We ran PET-OMat-S (machine-learned potential) on TaSiAs (P4/nmm) and found that its V/N is 16 Å³ per atom. Experiment gives it a volume of 16.03 Å³/atom (diffraction).